Ca2Si5N8 [No. 4] by an estimate of Ce³⁺'s light (r²SCAN+U ΔSCF and a learned potential's force constants) => estimated Stokes shift for trivalent cerium 0.23 eV, estimated bandwidth of each component of the Ce³⁺ emission doublet at 300 K 198 meV
Cs2LuYSi2S8 [P21] by an estimate of Ce³⁺'s light (PBEsol ΔSCF and a learned potential's force constants) => estimated Stokes shift for trivalent cerium 0.31 eV, estimated bandwidth of each component of the Ce³⁺ emission doublet at 300 K 218 meV